According to DFT-r2SCAN, Pb3SnO6 (space group R-3) (pressurized to 3 GPa) has a mean atomic volume of 14.1 Å³/atom.
According to DFT (LDA), AuCu (space group I41/amd) has a mean atomic volume of 14.0 Å³/atom. In the lab, AuCu (P4/mmm) shows a volume of 14.39 Å³/atom (diffraction).
At the PET-OMat-S (machine-learned potential) level, TaGe (space group P213) shows a mean atomic volume of 17.0 Å³/atom.
At the BLYP level, MgWS4 (space group P2/c) (-4.5% (100) biaxial strain) shows a mean atomic volume of 21.0 Å³/atom.